SrGe2I6 in No. 12, +2% biaxial strain parallel to (001), zero out-of-plane strain
functional: B3LYP
calculated bandgap energy: 3.34 eV

Mg3Ag4Al in I4/mmm
functional: SG4
calculated bandgap energy: 0.00 eV

calcium thioaluminate (CaAl2S4) in No. 87
functional: HSE06 hybrid DFT
calculated bandgap energy: 4.61 eV
experiment: CaAl2S4 (Fddd): band gap 4.83 eV (single crystal, 13 K, optical absorption)

HIrS2 in Pmn21
functional: GW (G0W0 from r2SCAN)
calculated bandgap energy: 1.56 eV

AgPtCuAl5 intermetallic in No. 99, +1.5% strain along [001], no Poisson relaxation
functional: TM
calculated bandgap energy: 0.00 eV

B5Al2As3Sb4 in No. 160
functional: HSE06 hybrid DFT
calculated bandgap energy: 0.00 eV

La2NiP (lanthanum nickel phosphide) in No. 62
functional: BEEF-vdW
calculated bandgap energy: 0.00 eV

V2WN3 (vanadium tungsten nitride) in No. 143
functional: rev-vdW-DF2
calculated bandgap energy: 0.00 eV

Cu2Cr3SbSe8 in R-3m, spins parallel
functional: HSE12s
calculated bandgap energy: 0.00 eV

strontium nitride (Sr3N2) in No. 164
functional: HSE06 hybrid DFT
calculated bandgap energy: 0.00 eV

PdTeI2 in P21/m, +2.25% shear strain between [100] and [010]
functional: v2-sregTM
remark: doubtful: this method may have relaxed the cell to another structure than the given one
calculated bandgap energy: 0.00 eV

WMo2IrO8 in P2/m
functional: PBEsol+DMFT
calculated bandgap energy: 0.00 eV

Ga5Sb2AsS3 in Pmm2
functional: r2SCAN+SOC
calculated bandgap energy: 0.49 eV

MgAg2GeTe4 in No. 1
functional: TASK
calculated bandgap energy: 0.73 eV

Hf2ZrTiO8 (hafnium zirconium titanium oxide) in No. 111, +0.5% (001) biaxial strain
functional: r2SCANh
calculated bandgap energy: 4.80 eV

V2CrFe in Fm-3m
functional: OFR2
calculated bandgap energy: 0.00 eV